DFT results

| crystal | space group | case | theory | remark | result | experiment |
|---|---|---|---|---|---|---|
| orthorhombic Pd₃Pt₃Si₂ | Pmmm | in the Pd₃Ni₃Si₂ lattice | GGA-PBEsol | - | density of electronic states g(E) within roughly 0.2 eV on either side of the Fermi level 0.253 states/eV per atom | - |
| rhombohedral BiSbSe₂Te | R3m | biaxial ε∥ = +2.4%, (0001) plane | PBE+D3(BJ) | without LO-TO splitting | ω_max(Γ) 171 cm-1 | unstrained BiSbSe2Te (R3m): highest zone-centre phonon 186.6 cm⁻¹ (5 K, polarised Raman scattering) |
| tetragonal Ge₃Si | P4̄m2 | - | Tersoff (force field) | without LO-TO splitting | ω_max(Γ) 434 cm-1 | - |
| tetragonal dibarium stannate | I4/mmm | in the Ba₂PbO₄ lattice | GGA-PBE | - | calculated smallest direct gap 2.447 eV | - |
| trigonal WSiC₂ | P3m1 | - | AM05 | - | cell volume per atom 11.5 A^3/atom | - |
| tetragonal NdZnSbO | P4/nmm | (001)-plane biaxial strain: +1.5%, cell clamped out of plane | MACE-MPA-0 (machine-learned potential) | - | E_strained − E_unstrained 5.218 meV/atom; average in-plane stress (tensile positive) 2.513 GPa | - |
| BaCaTiNbO6 | P4mm | at 15 GPa | GGA-PBEsol | - | N(EF) 0.186 states/eV per atom | - |
| cubic Ni₂MnGa | Fm3̄m | - | r²SCAN | - | cell volume per atom 12.0 A^3/atom | - |
| rhombohedral Sc₂AlGaO₆ | R3 | - | LDA | - | calculated smallest direct gap 4.356 eV | - |
| orthorhombic HfNbO₄ | Pmmn | biaxial ε∥ = +1.5%, (001) plane | r2SCAN+rVV10 | - | E_strained − E_unstrained 9.170 meV/atom; average in-plane stress (tensile positive) 8.887 GPa | - |
| orthorhombic cadmium orthosilicate | Pbam | - | HSE06@PBE | - | calculated smallest direct gap 2.617 eV | - |
| orthorhombic Li₈TiGeO₈ | Amm2 | in the Li₈SiGeO₈ lattice | PBEsol+U | doubtful | directional harmonic mean hole mass ⟨1/mh*⟩⁻¹ 3.323 m_e | - |